First-principles data

Ca2Ag2CuNi7 (space group #6) by PBEsol => volume 13.7 Å³/atom
MoCo3(100) slab (space group #59), 4.0 Å thick film by optPBE-vdW (remark: doubtful: it includes the strain energy of another functional's geometry) => specific surface energy 2.58 J/m^2
ordered GaTe0.5S0.5, nanosheet by SOGGA => CBM depth below vacuum 4.20 eV
CrRu3 (space group P63/mmc), (0001) surface, 8.4 Å film by LDA (remark: doubtful: it includes the strain energy of another functional's geometry) => specific surface energy 2.94 J/m^2
MgVO3 (space group #63) by r2SCAN+rVV10 => largest atomic spin magnetic moment 0.788 μ_B
KH (space group Fm-3m), neutral H vacancy, 32-atom cell by r2SCAN => mean outward displacement of first-shell atoms from the defect site 0.090 Å, maximum host-atom displacement 0.090 Å
RbAlPH (space group #186) by PET-OMat-S (machine-learned potential) => incompressibility 35 GPa
CoCl3 (space group #12), nanosheet, 1-layer by HSE06+BSE => ground-state direct-exciton binding energy 1.886 eV, energy of the first bright exciton 2.451 eV
InAlSe3, neutral Se vacancy (next to 1 Al) in a sheet, supercell of 45 atoms by BLYP (remark: doubtful) => ionisation energy 5.85 eV
Ba3Ag2Sn2, (001) film, about 8 Å thick (on the ordered crystal's own axes), with Pb for the outermost Sn by HSEsol => electron work function 2.81 eV
RbGaSbH(11-20) slab (space group #156), 10.9 Å thick film by HSE06 => film thickness t from the outermost nuclear positions 11.17 Å, minimum nearest-neighbour distance 1.594 Å
Hf2ZrS4Se2 (space group #8), nanosheet, 1-layer by HSE06+D3 => cleavage energy 0.24 J/m^2
Y4AsP2Se (space group #10), S atom occupying a Se lattice site, 1 out of 4 by rev-vdW-DF2 => density of states N(E) averaged over approximately E_F ± 0.4 eV 0.228 states/eV per atom
Zn7S4Te3 (space group #160), neutral interstitial Cu atom, supercell of 42 atoms by r2SCAN+rVV10 (remark: doubtful: the moment doesn't fit the electron count, so bands are partly filled on this k-mesh) => net spin magnetisation per cell 0.556 μ_B, largest atomic spin magnetic moment 0.081 μ_B
YRu6As4 (space group #187) by HSE06 => density of states N(E) averaged over approximately E_F ± 0.4 eV 0.344 states/eV per atom
Mg4Sn3 (space group #71) by HSE06 => density of states N(E) averaged over approximately E_F ± 0.2 eV 0.346 states/eV per atom
ScTaO4 (space group P2/m), sheet, 3 layers by HISS+SOC => computed direct band gap 5.875 eV
ordered InSe0.75S0.25, As atom occupying a Se lattice site (site 3 of 3) in a sheet, 1 out of 12 by HISS => computed largest spacing between adjacent energy levels near the Fermi level 1.224 eV, computed ε(lowest unoccupied) − ε(highest occupied) 1.180 eV, net spin magnetisation per cell 1 μ_B, largest atomic spin magnetic moment 0.410 μ_B
TiSn3S8 (space group #156) by HSE03 => computed largest spacing between adjacent energy levels near the Fermi level 1.184 eV, computed ε(lowest unoccupied) − ε(highest occupied) 1.184 eV
YFeB (space group P4/nmm), (100) surface, 7.0 Å film by PBEsol+SOC => density of states N(E) averaged over approximately E_F ± 0.2 eV 0.951 states/eV per atom, largest atomic spin magnetic moment 0.462 μ_B, magnitude of the largest atomic orbital magnetic moment 0.031 μ_B
SnGeBi4Te8 (space group Cm), sheet, 1 layer by LDA (remark: doubtful: it includes the strain energy of another functional's geometry) => E_form -0.12 eV atom⁻¹
RbTlI2 (space group #160), Cd atom occupying a Tl lattice site, 1 out of 7 by r2SCAN => net spin magnetisation per cell 1 μ_B, largest atomic spin magnetic moment 0.533 μ_B
zinc blende AlSb, Au atom occupying an Al lattice site, 1 out of 27 by RS-DDH => computed largest spacing between adjacent energy levels near the Fermi level 0.915 eV, net spin magnetisation per cell 2 μ_B, largest atomic spin magnetic moment 0.207 μ_B [expt.: undoped AlSb (F-43m): band gap = 1.6 eV]
MgSnP, (100) film, about 9 Å thick (on the ordered crystal's own axes), with Cd for the outermost Mg by rVV10 => electron work function 4.13 eV